In the lab, YOCl (P4/nmm) shows a volume of 16.75 Å³/atom (diffraction). With vdW-DF3-opt2, we obtain for tetragonal YOCl [P4/nmm] a V/N of 16.7 Å³ per atom.